Simulation summary

Nb4RuIrCo6 (#10) by r²SCAN → atomic volume 13.2 Å^3/atom
NdRh2Ge2 (I4/mmm) by MS1 → net magnetization 0.64 μB per atom; vs measured: saturation moment per atom 0.518 μB (in a saturating field, 4.2 K, extraction magnetometry)
MgPb3TeS2Se (#1) by MACE-MPA-0 (machine-learned potential) → isotropic shear modulus μ (Hill approximation) 14.01 GPa, VRH-averaged elastic modulus E 34.76 GPa, highest Gamma-point phonon wavenumber of the calculated cell 229.2 cm^-1, energy relative to the composition-weighted average of MgPb3S3Se and MgPb3Te3Se in their Cm forms 29.99 meV atom⁻¹, Poisson's ratio νH in the Hill approximation 0.240, vL (polycrystal) 2.482 km s⁻¹
Pb2STe (#26), indium at the lead position (6-fold site), sublattice concentration 1/16 by GGA-PBEsol → theoretical HOMO-LUMO gap 0.000 eV